DFT results

Task: estimate the WC result for trigonal AlGa2NAs2 in P3m1.
Answer: atomic volume 18.7 Å^3/atom

Q: What does rev-vdW-DF2 give for AsS in P63mc?
A: The atomic volume is 24.4 Å^3/atom.
Experiment gives AsS (P21/c) a volume of 24.96 Å³/atom (293 K, diffraction).

Task: estimate the RPBE result for hexagonal MoTiN2 in P-6m2.
Answer: atomic volume 10.0 Å^3/atom

Task: estimate the PBE+D3(BJ) result for hexagonal Al2SeS in P-6m2 (at 4 gigapascals).
Answer: atomic volume 20.9 Å^3/atom

Q: What does LAK give for SbAlN2 in Pmc21?
A: The atomic volume is 16.8 Å^3/atom.

Task: estimate the GGA-PBEsol result for Sr2HfNbO6 in I4/m.
Answer: atomic volume 13.2 Å^3/atom

Q: What does AM05 give for W2MoO9 in P-3m1?
A: The atomic volume is 13.8 Å^3/atom.

Q: What does GGA-PBE give for rhombohedral Ru4Ge3C in R3 (+1.5% strain applied along the [0001] axis)?
A: The atomic volume is 14.0 Å^3/atom.